Calculated properties

PET-OMat-S (machine-learned potential) run on wurtzite MgTe finished: atomic volume = 34.5 Å³/atom; vs measured: volume = 33.00 Å³/atom (diffraction)
PET-OMAD-S (machine-learned potential) run on Mg3Zn3S5Se (P3m1) finished: atomic volume = 17.0 Å³/atom
DFT (PBE) run on VWSi4 (C2/m, no. 12), (001) biaxial strain, ε = +3% finished: atomic volume = 13.8 Å³/atom
r2SCAN meta-GGA run on Pb3CdTe4 (Imma, no. 74), (100) biaxial strain, ε = -1.6% finished: atomic volume = 32.4 Å³/atom
PBE+D3 run on zinc-blende InSb (F-43m, no. 216) finished: atomic volume = 35.2 Å³/atom; vs measured: volume = 33.85 Å³/atom (diffraction)
rev-vdW-DF2 run on MnBi2Se2Te2 (R3m, no. 160) finished: atomic volume = 28.7 Å³/atom
PET-OMAD-S (machine-learned potential) run on AlGaSb2 (P-4m2, no. 115) finished: atomic volume = 28.8 Å³/atom
vdW-DF2 run on BSb (P6_3/mmc, no. 194) finished: atomic volume = 26.9 Å³/atom
r2SCAN meta-GGA run on MgHgZn2S4 (P3m1, no. 156), ordered, space group P3m1, 40% unlike pairs finished: atomic volume = 21.8 Å³/atom
MACE-MPA-0 (machine-learned potential) run on MnNi2Cu (Cmmm, no. 65) (remark: not the ground state) finished: atomic volume = 11.9 Å³/atom
PET-OMat-S (machine-learned potential) run on Pt2NiCd (C2/m, no. 12) finished: atomic volume = 15.4 Å³/atom
MACE-MPA-0 (machine-learned potential) run on parkerite-type Pd3Bi2Se2 finished: atomic volume = 22.6 Å³/atom
DFT (PBEsol) run on TiSi3C4 (P-4m2, no. 115), -1.2% strain applied along the [001] axis finished: atomic volume = 10.9 Å³/atom
DFT-LDA run on Fe2OSe (I-4m2) (remark: not the ground state; doubtful) finished: atomic volume = 11.8 Å³/atom
r2SCAN+D4 run on In2Ga2Sb3P (R3m, no. 160), +1.5% strain applied along the [11-20] axis finished: atomic volume = 29.5 Å³/atom
WC run on alpha-CsSnI3, -1.2% strain applied along the [111] axis finished: atomic volume = 46.8 Å³/atom; vs measured: unstrained CsSnI3 (Pnma): volume = 43.59 Å³/atom (300 K, diffraction)